Simulation summary

compound; symmetry; system; method; result; observed
Sc5PdPt4; P4/mmm; -; DFT (r2SCAN); "light transmittance τ_v of a 10 nm layer 55 %; width of the hyperbolic frequency range 0.00 eV; average interband dielectric loss factor ε″ over the 800–2500 nm band 8.8"; -
SrCoRhP2; I-4m2; -; DFT (r2SCAN); "volume scaling exponent of the magnetic moment 1.51; bulk modulus B 83.0 GPa"; -
C10H12F6FeN4O6S2; P-1; -; hybrid DFT (HSE06); theoretical energy band gap 3.84 eV; -
C6H9F6NdO9; P-1; -; r²SCAN+rVV10; "mean Bader atomic volume of neodymium 15.7 Å³; mean Bader atomic volume of hydrogen 3.0 Å³; mean Bader atomic volume of carbon 5.1 Å³; mean Bader atomic volume of oxygen 16.0 Å³; mean Bader atomic volume of fluorine 14.9 Å³"; -
HfZrTiNi3PdAs4; Pm; -; DFT (r2SCAN); "average QTAIM charge of Hf 1.72 e; average QTAIM charge of Zr 1.64 e; average QTAIM charge of Ti 1.42 e; average QTAIM charge of Ni -0.19 e; average QTAIM charge of Pd -0.55 e; average QTAIM charge of As -0.92 e"; -
K2Nb3Br9; C2/m; -; r²SCAN+rVV10; "K-site V_zz -1.40 ×10²¹ V/m²; asymmetry parameter of the electric field gradient at K 0.95; magnitude of the K quadrupole coupling constant 2.04 MHz; maximum potassium nuclear quadrupole resonance (NQR) frequency 1.17 MHz"; -
Ba4Mg6F19; I23; -; DFT (r2SCAN); "Ba-site V_zz 5.22 ×10²¹ V/m²; asymmetry parameter of the electric field gradient at Ba 0.00; magnitude of the Ba quadrupole coupling constant 29.8 MHz; maximum barium nuclear quadrupole resonance (NQR) frequency 14.9 MHz; Mg-site V_zz 0.25 ×10²¹ V/m²; asymmetry parameter of the electric field gradient at Mg 0.28"; -
Ti2Co2Sn; R-3m; -; DFT (r2SCAN); "Ti spin moment magnitude (with SOC) 0.56 μB; Co spin moment magnitude (with SOC) 1.36 μB; net spin magnetic moment including spin–orbit interaction 1.04 μB per formula unit"; -
Li2UPuN4; I-4m2; -; DFT (r2SCAN); "mean Bader atomic volume of lithium 3.5 Å³; mean Bader atomic volume of uranium 15.4 Å³; mean Bader atomic volume of plutonium 17.2 Å³; mean Bader atomic volume of nitrogen 16.5 Å³"; -
CePt3Si; P4mm; -; hybrid DFT (HSE06); theoretical energy band gap 0.00 eV; band gap = 0 eV (tetragonal P4mm, a metal, no gap)
K2SnAs2O6; P-3m1; -; hybrid DFT (HSE06); "theoretical E_g^dir 4.68 eV; theoretical band gap with SOC 4.18 eV; theoretical E_g^dir (with SOC) 4.68 eV"; -
Na3Li3CdCl8; R-3m; -; DFT (r2SCAN); volume 20.9 Å³ per atom; -
RhPtAgSn; F-43m; -; DFT (r2SCAN); formation energy from the elements -0.24 eV per atom; -
C13H12N2O; P-1; -; r²SCAN+rVV10; "number of 2p electrons per carbon atom in filled states 2.8; C 2p-band center vs. VBM (occupied states) -4.65 eV; number of 1s electrons per hydrogen atom in filled states 0.7; H 1s-band center vs. VBM (occupied states) -5.56 eV; number of 2p electrons per oxygen atom in filled states 4.6; O 2p-band center vs. VBM (occupied states) -2.87 eV"; -
Ca3MgAg8; R3m; -; DFT (r2SCAN); density of states at the Fermi level 0.43 per eV per atom; -
ScInTe3; Cmc2_1; -; r²SCAN+rVV10; "elastic shear modulus 14.4 GPa; elastic modulus 36.5 GPa; lateral contraction ratio ν 0.27; crystallographic density D_x 5.46 g/cc; bulk modulus B 24.8 GPa; universal anisotropy factor A_U 2.0"; -
GdPtP; P-6m2; -; DFT (r2SCAN); "real permittivity ε′ at 633 nm 5.5; imaginary dielectric function ε_2(633 nm) 17"; -
Y3SnTe2; C2/c; -; r²SCAN+rVV10; worst-axis resistivity scaling figure of merit ρ_0 × λ 30.0 ×10⁻¹⁶ Ω m²; -
orthorhombic YFeO3; Pnma; -; hybrid DFT (HSE06); size of the largest magnetic moment inside any iron atomic sphere 3.99 μB; -
La2TeO6; P321; -; hybrid DFT (HSE06); "theoretical E_g^dir 4.73 eV; theoretical band gap with SOC 4.72 eV; theoretical E_g^dir (with SOC) 4.72 eV"; La2TeO6 (P212121): band gap = 4.3 eV (powder, diffuse reflectance), optical gap = 4.3 eV (roughly, at an unstated temperature, from a diffuse-reflectance Tauc plot, on a powder)
Ba2Pd4Ga3Sn; P-4m2; Mössbauer signal from 119Sn nuclei; DFT (r2SCAN); "Sn IS vs. CaSnO3 or SnO2 1.98 mm/s; Sn Mössbauer ΔE_Q 0.95 mm/s; Sn-site V_zz -11.5 ×10²¹ V/m²; asymmetry parameter of the electric field gradient at Sn 0.00"; -
K2ScV3F12; R-3m; -; r²SCAN+U; theoretical band gap of the insulating spin channel 7.35 eV; -
Zr2Ti2SbAs; I4mm; 121Sb Mössbauer spectrum; DFT (r2SCAN); "Sb isomer shift δ (vs. InSb) 2.38 mm/s; antimony nuclear quadrupole coupling e²Qq -1.73 mm/s; Sb-site V_zz 3.94 ×10²¹ V/m²; asymmetry parameter of the electric field gradient at Sb 0.00"; -
KTlSnSe2; C2/m; -; r²SCAN + spin-orbit coupling; "VB spin splitting 0.00 meV; k-linear spin-splitting coefficient of the valence band 0.00 eV Å; spin-splitting energy ΔE (CB) 0.00 meV; spin-splitting coefficient α_CB 0.00 eV Å"; -